Computed values

Task: estimate the hybrid DFT (HSE06) result for Au2Pd10SeS (I4/mmm) ([001] axis strained uniaxially by +2%).
Answer: computed E_gap 0.0 eV

Task: estimate the DFT (r2SCAN) result for tetragonal urea (CH4N2O).
Answer: computed E_gap 5.7 eV
Measurements on it find an optical gap of 6.18 eV (optical data).